Simulation summary

* orthorhombic ordered ZnS$_{0.25}$Te$_{0.75}$ [Pmm2]: PBE0 calculated band gap 2.6 eV
* tetragonal LaScGa$_2$O$_6$ [P4/mmm]: PBE calculated band gap 1.8 eV
* rhombohedral IGZO [R3m], under biaxial strain of +1.5% in the (0001) plane: RPBE calculated band gap 1.3 eV; vs experiment: unstrained InGaZnO4 (R-3m): band gap 3.27 eV (powder, optical gap)
* orthorhombic TaNbO$_5$ [Pmn2$_1$]: HSE06@PBE calculated band gap 4.0 eV
* monoclinic V$_2$W$_3$ [C2/m], under uniaxial strain of +3.6% in the [001] direction, other dimensions fixed: LAK calculated band gap 0.0 eV
* RbAgCl2 [P-3m1], on the lattice of RbAgBr2: HSE03 calculated band gap 3.7 eV
* rutile-type vanadium(II) fluoride, under biaxial strain of -1% in the (001) plane: HSE03 calculated band gap 2.8 eV
* rhombohedral AlGaO$_3$ [R32]: PBE0@PBE calculated band gap 6.2 eV; vs experiment: AlGaO3 (alloy, R-3c): band gap 6.45 eV (film, XPS energy-loss onset)
* hexagonal ordered W$_{0.5}$Mo$_{0.5}$S$_2$ [P$\bar{6}$m2]: HSE06 calculated band gap 1.3 eV; vs experiment: W0.5Mo0.5S2 (alloy, P63/mmc): band gap 1.4 eV (photoluminescence at ambient conditions)
* moissanite-6H (silicon carbide): revPBE calculated band gap 2.0 eV; vs experiment: band gap 2.9 eV (6H)
* C11b NbSi2 [I4/mmm]: r2SCAN calculated band gap 0.0 eV; vs experiment: NbSi2 (P6222): band gap 0 eV (a metal, no gap)
* orthorhombic In$_2$GaSb$_3$ [Imm2], [010] axis strained uniaxially by +1.6%: r2SCAN (remark: doubtful: so small a gap may close between the k-points) calculated band gap 0.0 eV
* orthorhombic tantala [Cmmm], under biaxial strain of +0.5% in the (001) plane: HSE06@PBE calculated band gap 4.0 eV; vs experiment: unstrained Ta2O5 (phase not stated): band gap 4.0 eV
* monoclinic Al$_6$PAs$_5$ [Pm], under biaxial strain of -3% in the (001) plane: HSE06@PBE calculated band gap 1.7 eV
* rock-salt potassium bromide, pressure: 2 GPa: PBE+D3(BJ) calculated band gap 4.8 eV; vs experiment: KBr (Fm-3m) at ambient pressure: band gap 7.6 eV
* rutile SnO2 [P42/mnm], +2.4% biaxial strain in the (110) plane: HSEsol calculated band gap 2.2 eV; vs experiment: unstrained SnO2 (P42/mnm): band gap 3.5 eV (approximate)
* Ta3VN4O4 [Cm], +3% uniaxial strain along [010], other dimensions held: RPBE calculated band gap 1.2 eV
* monoclinic W$_2$MoS$_3$Se$_3$ [Cm]: PBE+D3(BJ) calculated band gap 0.8 eV
* orthorhombic InAlAsSb [Pmm2], [001] axis strained uniaxially by +2.4%: GW (G₀W₀@PBE) calculated band gap 0.5 eV
* trigonal CuAgB$_2$H$_8$ [P3m1]: PBEsol calculated band gap 2.5 eV
* monoclinic ordered Ge$_{0.5}$Si$_{0.5}$O$_2$ [C2], lattice fixed to that of SnSiO$_4$: HSE06@PBE calculated band gap 5.7 eV
* InAl2PAs2 [Imm2], +1.2% biaxial strain in the (010) plane: HSE06@PBE calculated band gap 1.9 eV
* rhombohedral barium carbonate [R3m]: HSE06 calculated band gap 6.1 eV
* tetragonal Ca$_4$AsI$_5$ [I4/mmm]: PBE+D3(BJ) calculated band gap 1.9 eV
* ferroelectric LN, [1$\bar{1}$00] axis strained uniaxially by -3%: LDA calculated band gap 3.4 eV; vs experiment: unstrained LiNbO3 (R3c): band gap 4.0 eV (approximate value)
* trigonal ordered Mg$_{0.5}$Zn$_{0.5}$O [P3m1], under biaxial strain of -1% in the (0001) plane: PBE0@PBE calculated band gap 4.1 eV; vs experiment: Mg0.5Zn0.5O (alloy, P63mc): band gap 4.5 eV (film)
* TiV4Si3 [I4/mcm], +3% biaxial strain in the (001) plane, other dimensions held: r2SCAN calculated band gap 0.0 eV
* tetragonal copper monoselenide [P4/nmm], [100] axis strained uniaxially by -0.75%: PBE+D3(BJ)+SOC calculated band gap 0.0 eV
* NbCrMo [P3m1], on the lattice of NbWMo: r2SCAN calculated band gap 0.0 eV
* LuScO3 [R3m], +3% uniaxial strain along [0001]: rev-vdW-DF2 calculated band gap 2.8 eV
* tetragonal PbTiO3 [P4mm]: revTPSS calculated band gap 1.6 eV
* cubic ordered Sc$_{0.25}$Al$_{0.75}$N [Pm$\bar{3}$m], under uniaxial strain of +3% in the [110] direction, other dimensions fixed: r2SCAN0 calculated band gap 4.3 eV